First-principles data

wurtzite ZnTe
functional: HSE06
computed electronic band gap: 2.2 eV
measured: ZnTe (P63mc): band gap 2.3 eV (nanostructure, micro-photoluminescence of single nanowires at room temperature)

La₃Sb₂Te (No. 71)
functional: PBEsol
shear modulus: 32 GPa
Young's modulus: 80 GPa

PaTc2Al (Fm-3m)
functional: r2SCAN
surface energy of the most stable facet and termination: 1.44 J/m2
work function of the most stable termination of the lowest-energy surface: 3.59 eV

ZrMnAl (100) (No. 38)
functional: r2SCAN
remark: on the MnAl2 side of (100), C next to Al and Mn, H to Mn and Zr
CH₄ dissociated-state energy with the fragments next to each other (r2SCAN meta-GGA): 0.17 eV

CaNi2Si (P63/mmc), neutral Ni vacancy, Ni-rich
functional: r2SCAN
ΔEf: 0.9 eV

CaV₂O₆ (110) (No. 60)
functional: r2SCAN
specific surface energy: 0.7 J/m2

ZrFe₆Ge₆ (112̄0) (No. 191)
functional: r2SCAN
workfunction: 4.1 eV

HfSi (101) (No. 63)
functional: r2SCAN
workfunction: 4.2 eV

Ba₂CoO₄ (No. 14)
functional: r2SCAN+U
calculated density: 5.56 g/cm³
energy relative to competing phases: -19 meV/atom

RbInTe (No. 63)
functional: HSE06
computed electronic band gap: 0.2 eV

SmTh3N4 (Pm-3m), (310) surface
functional: r2SCAN
specific surface energy: 1.5 J/m2

Cd₃BeSe₄ (No. 121)
functional: HSE06+D3
computed smallest direct gap: 2.16 eV
computed band gap in the presence of spin-orbit coupling: 2.02 eV
calculated density: 5.66 g/cm³
energy relative to competing phases: 21 meV/atom